Simulation summary

La2ScInO6 in P21/c was studied in SevenNet-0 (machine-learned potential), where its average volume per atom equals 14.0 Å³ per atom.
Within GGA-PBE, TaNbCN in R3m is found to have a formation energy from the elements of -0.84 eV per atom.
A neutral N vacancy (site 3 of 3) in Sc3InN4 in Pmmm (32-atom cell, from the pure elements) was studied in AM05 (remark: doubtful: it includes the strain energy of another functional's geometry), where its formation energy E_f equals 2.60 eV.
Within HSE, cubic SrCl2 is found to have a theoretical largest gap near E_F of 6.593 eV and a theoretical E_gap (HOMO-LUMO) of 6.593 eV. In experiments on it, the band gap is 7.5 eV (Cl K and L2).
Within GGA-PBEsol, a neutral arsenic self-interstitial in CuPt-ordered Ga2PAs in R3m (relative to the pure elements, supercell of 28 atoms) (remark: doubtful: it includes the strain energy of another functional's geometry) is found to have a formation energy E_f of 3.05 eV.
Within revPBE, LaYGeI2 in R3m (remark: doubtful: the gap is so narrow that the bands may be inverted) is found to have an electron effective mass m* of 0.34 mₑ.
Within GGA-PBEsol, Nb2V2CN3 in Imm2 is found to have a formation energy from the elements of -1.03 eV per atom.
Within GGA-PBEsol, nitrogen replacing oxygen in cuprite (Cu2O) (with 12.5% nitrogen) is found to have a lattice parameter a of 4.225 Å, a mean dopant–neighbour distance over the 4 closest atoms of 1.792 Å and a ΔV/V (per-atom volumes) of -0.496 %.
Within r²SCAN, TiSiO4 in C2 (remark: doubtful: it includes the strain energy of another functional's geometry) is found to have a formation energy from the elements of -3.09 eV per atom.
Within GGA-PBEsol, carbon replacing nitrogen in TaMoN in P4/nmm (site fraction 1/8) (remark: doubtful: it includes the strain energy of another functional's geometry) is found to have a ΔE_sub of 1.57 eV.
A neutral lanthanum antisite on the indium site in LaIn3 in Pm-3m (32-atom host supercell, La-rich regime) was studied in PET-MAD-S 1.6 (machine-learned potential), where its formation energy E_f equals -0.55 eV.
Within PET-OMat-S (machine-learned potential), Pb3Se2Te (001) in Immm (t_film = 13.2 Å) is found to have a surface energy per unit area of 0.28 J m-2.
GaAlAs2 in Cm was studied in r²SCAN, where its minimum interatomic distance equals 2.450 Å.
Nitrogen replacing oxygen (site 1 of 2) in Ti3O in P-31c (site fraction 1/12) was studied in r²SCAN, where its lattice parameter a equals 5.133 Å, its c equals 9.474 Å, its mean dopant–neighbour distance over the 6 closest atoms equals 2.082 Å and its ΔV/V (per-atom volumes) equals 0.088 %.
Within r²SCAN, MnFeCo (100) in I4mm (t_film = 4.2 Å) is found to have an electronic density of states near the Fermi level (within about 0.2 eV) of 0.827 states/eV per atom, a spin polarisation of the electronic states near the Fermi level of -42.81 % and a maximum atom-resolved spin moment of 3.893 μ_B.
Within HSE, arsenic replacing sulfur (next to 4 Zn) in Cd2Zn3S3Se2 in Cm (site fraction 1/9) (remark: doubtful) is found to have a net μ_spin per cell of 0.000 μ_B and a maximum atom-resolved spin moment of 0.062 μ_B.
TiW2SnS8 in C2/m was studied in GFN1-xTB (tight binding), where its isotropic aggregate V_S equals 2.025 km s⁻¹ and its elastic Debye temperature θ_D equals 251.7 K.
InGaAsN in Pmc21 was studied in GGA-PBEsol, where its formation energy from the elements equals -0.16 eV per atom.
Titanium replacing scandium (site 1 of 2) in Sc2PbSnO6 in R3 (site fraction 1/6) was studied in GGA-PBEsol, where its net μ_spin per cell equals 1 μ_B.
Within LDA, cubic CaTiO3 is found to have a G_Hill of 121.8 GPa, a Young's modulus (Voigt–Reuss–Hill average) of 305.8 GPa, a C11 of 409.0 GPa, a C12 of 107.6 GPa, a C44 of 105.6 GPa and an isotropic Poisson ratio (VRH) of 0.255. Measurements on CaTiO3 (perovskite, Pnma) find a shear modulus of 104 GPa (isotropic aggregate) and a Poisson's ratio of 0.25.
Al3PAs2 in I-4m2 was studied in GGA-PBE, where its theoretical largest gap near E_F equals 1.491 eV and its theoretical E_gap (HOMO-LUMO) equals 1.491 eV.
Within PBEsol+D3, zincblende MgSe (110) in F-43m (t_film = 12.6 Å) is found to have a theoretical E_g^dir of 2.641 eV. Experimentally, bulk MgSe (zincblende, F-43m) has a band gap of 4.0 eV.
TiNbO4 (100) in Cmmm (t_film = 6.6 Å) was studied in GGA-PBE (remark: doubtful: it includes the strain energy of another functional's geometry), where its surface energy per unit area equals 0.41 J m-2.
Pd substituting for Cu in RuNiCu2Al4 in Cmmm (12.5% Pd) was studied in GGA-PBE, where its lattice parameter a equals 5.842 Å, its length of lattice vector b equals 8.507 Å, its c equals 4.229 Å, its mean dopant–neighbour distance over the 14 closest atoms equals 2.758 Å and its ΔV/V (per-atom volumes) equals 0.596 %.